Simulation summary

* Ca3Al4Sn2 (P-62m): MACE-MPA-0 (machine-learned potential) volume 24.0 Å³/atom
* Zr₂N (P4₂/mnm): r²SCAN volume 16.1 Å³/atom
* Sn₃Si₂Ge (Cm): r²SCAN volume 27.5 Å³/atom
* K₂TeO₄ (I4/mmm): SevenNet-l3i5 (machine-learned potential) volume 15.8 Å³/atom; vs measured: K2TeO4 (Pnma): volume = 18.52 Å³/atom (diffraction)
* AgLaCoAl₂ (P4/mmm): SevenNet-l3i5 (machine-learned potential) volume 20.1 Å³/atom
* ScCu₅ (F4̄3m): HSE06 volume 13.7 Å³/atom
* CdPb₃Sn₂S₆ (Pm): PET-MAD-S 1.6 (machine-learned potential) volume 25.5 Å³/atom
* SnGe2C (Pmm2): LDA volume 18.2 Å³/atom